Computed values

With optB88-vdW, we obtain for BiPbSbO<sub>6</sub> (space group #149) a volume of 16.1 Å³ per atom.
With HSE06, we obtain for the Hf-Zn-Al-Ga compound HfZn<sub>3</sub>AlGa<sub>2</sub> (space group #12) a volume of 18.2 Å³ per atom.
Calculations on the strontium hafnium tin oxide Sr<sub>2</sub>HfSnO<sub>6</sub> (space group #87) with r²SCAN yield a volume of 13.5 Å³ per atom.
Calculations on the Zr-Ir-Pd-Al compound ZrIrPdAl (space group #216) with r²SCAN yield a volume of 16.2 Å³ per atom.
Calculations on InAl3As3Sb (space group Cm) with r²SCAN yield a volume of 25.7 Å³ per atom.
With GGA-PBEsol, we obtain for the chromium nitride CrN<sub>2</sub> (space group #187) a volume of 7.7 Å³ per atom.
With GGA-PBEsol, we obtain for the Y-Fe-Al-Sn compound Y<sub>3</sub>FeAl<sub>3</sub>Sn<sub>2</sub> (space group #189) a volume of 20.9 Å³ per atom.
With SevenNet-l3i5 (machine-learned potential), we obtain for the V-Mo compound V<sub>4</sub>Mo<sub>5</sub> (space group #12) a volume of 14.7 Å³ per atom.
With r2SCAN+SOC, we obtain for ordered In<sub>0.5</sub>GaAl<sub>0.5</sub>S<sub>3</sub> (space group #15) a volume of 20.4 Å³ per atom.
Calculations on SbTeBr (space group #156) with rVV10 yield a volume of 33.9 Å³ per atom.
With GGA-PBEsol, we obtain for the Sc-Hf-Ti compound ScHfTi<sub>6</sub> (space group #38) a volume of 18.0 Å³ per atom.
With GGA-PBEsol, we obtain for the calcium iron iridium phosphide CaFeIrP<sub>2</sub> (space group #119) a volume of 14.7 Å³ per atom.
With MACE-MPA-0 (machine-learned potential), we obtain for AgCuUSr<sub>2</sub>S<sub>5</sub> (space group #8) a volume of 23.2 Å³ per atom.
With TM, we obtain for tetragonal scheelite VBiO<sub>4</sub> (space group #88) a volume of 12.7 Å³ per atom. Experiment gives VBiO4 (Pbcn) a volume of 13.44 Å³/atom (diffraction).
With MACE-MPA-0 (machine-learned potential), we obtain for ordered MnP<sub>0.25</sub>Sb<sub>0.75</sub> (space group #6) a volume of 18.1 Å³ per atom.
With MACE-MPA-0 (machine-learned potential), we obtain for ScRuCo2C (space group P4/mmm) a volume of 11.9 Å³ per atom.
Calculations on Al<sub>8</sub>P<sub>5</sub>BiAs<sub>2</sub> (space group #6) with HSE06 yield a volume of 22.3 Å³ per atom.
With GGA-PBEsol, we obtain for the Rh-Pt-Pd compound RhPt<sub>2</sub>Pd<sub>8</sub> (space group #12) a volume of 14.5 Å³ per atom.
Calculations on RuCoNi2 (space group R-3m) with SevenNet-l3i5 (machine-learned potential) yield a volume of 11.7 Å³ per atom.
With r2SCAN+SOC, we obtain for the V-Mo compound VMo<sub>3</sub> (space group #71) a volume of 15.0 Å³ per atom.
Calculations on Be2Pr2GeO7 (space group P-421m) with TM (remark: not the ground state) yield a volume of 11.8 Å³ per atom. Experimentally, it has a volume of 11.87 Å³/atom (diffraction).
Calculations on ordered Zr<sub>0.5</sub>Ti<sub>0.5</sub>Si<sub>2</sub> (space group #51) with PET-OMat-S (machine-learned potential) yield a volume of 15.6 Å³ per atom.
With PET-MAD-S 1.6 (machine-learned potential), we obtain for YLiPo<sub>2</sub> (space group #166) a volume of 30.6 Å³ per atom.
Calculations on GaIn<sub>2</sub>Sc<sub>6</sub>Al<sub>3</sub>N<sub>12</sub> (space group #2) with r²SCAN yield a volume of 10.7 Å³ per atom.